TiZnAl (Immm)
functional: PET-OMAD-S (machine-learned potential)
volume: 15 Å³ per atom

Ca2AgAs (Fm-3m)
functional: MS2
volume: 24 Å³ per atom

In4BrCl3 (Cm)
functional: HSE06
volume: 32 Å³ per atom

Lu2ScSn3O6 (C2/m)
functional: r²SCAN
volume: 16 Å³ per atom

TaFeAuAl (F-43m)
functional: HSE06
remark: not the ground state
volume: 16 Å³ per atom

Zr3S4Te2 (P-3m1), at 6 GPa
functional: rVV10
volume: 23 Å³ per atom

Cd3Hg2Se5 (I-4m2), +2% uniaxial strain along [100]
functional: r²SCAN
volume: 29 Å³ per atom

KNaTiF6 (P312)
functional: MS1
volume: 17 Å³ per atom

MgSiP2 (Pna2_1)
functional: GGA-PBEsol
volume: 21 Å³ per atom
experiment: MgSiP2 (I-42d): volume = 20.65 Å³/atom (diffraction)

Mn5S2Te3 (R3m)
functional: PET-OMat-S (machine-learned potential)
remark: not the ground state
volume: 27 Å³ per atom

NiZrO3 (R-3), +1.5% biaxial strain in the (10-10) plane
functional: MACE-MPA-0 (machine-learned potential)
volume: 12 Å³ per atom

ScAg2Al3 (P6/mmm)
functional: PET-OMat-S (machine-learned potential)
volume: 18 Å³ per atom

Lu2O3 (Pnma)
functional: GGA-PBEsol
volume: 12 Å³ per atom
experiment: Lu2O3 (I213): volume = 14.02 Å³/atom (diffraction)

Mg3Zn4S5Se2 (R3m)
functional: PET-OMAD-S (machine-learned potential)
volume: 21 Å³ per atom

MnCo2Zn4 (R-3m)
functional: HSE06
remark: doubtful
volume: 14 Å³ per atom

ScTi2InC (P4/mmm)
functional: HSE06
volume: 16 Å³ per atom

MgZnO2 (Pmmn), +2% biaxial strain in the (100) plane
functional: r²SCAN
volume: 10 Å³ per atom

omega-Mo
functional: GAM
volume: 16 Å³ per atom
experiment: Mo (Im-3m): volume = 15.58 Å³/atom (diffraction)

Ni5SiAs (P4/mmm), +0.5% uniaxial strain along [001]
functional: GGA-PBEsol
volume: 11 Å³ per atom

Ti4AuZnC2 (P-6m2)
functional: SevenNet-0 (machine-learned potential)
volume: 14 Å³ per atom

Zn3CdSSe2Te (Cm)
functional: r²SCAN
volume: 25 Å³ per atom

Si-III, at 3 GPa
functional: HSE06
volume: 18 Å³ per atom
experiment: Si (Ia-3) at ambient pressure: volume = 18.26 Å³/atom (diffraction)

LaInO3 (P63/mmc), -1% uniaxial strain along [11-20]
functional: MACE-MPA-0+D3(BJ) (machine-learned potential)
volume: 16 Å³ per atom
experiment: unstrained LaInO3 (Pnma): volume = 13.97 Å³/atom (295 K, diffraction)

Ba4P2O (Cmce), -1% biaxial strain in the (001) plane
functional: optB88-vdW
volume: 32 Å³ per atom

PdCu3N (Pm-3m)
functional: LDA
volume: 11 Å³ per atom

Y2C3N6 (C2/m), -1.2% biaxial strain in the (001) plane
functional: r²SCAN
volume: 12 Å³ per atom

Ta2W2Ru (C2/m)
functional: vdW-DF-C09
volume: 16 Å³ per atom

PtGe2 (Pnnm)
functional: PET-MAD-S 1.6 (machine-learned potential)
volume: 18 Å³ per atom
experiment: volume = 17.39 Å³/atom (diffraction)

La3ScS6 (P3m1)
functional: r²SCAN+SOC
volume: 25 Å³ per atom

BSeF (P3m1)
functional: rev-vdW-DF2
volume: 16 Å³ per atom

NbPtAl (F-43m)
functional: r²SCAN
volume: 18 Å³ per atom

Cd2ZnS2Te (Imm2)
functional: MACE-MPA-0 (machine-learned potential)
volume: 27 Å³ per atom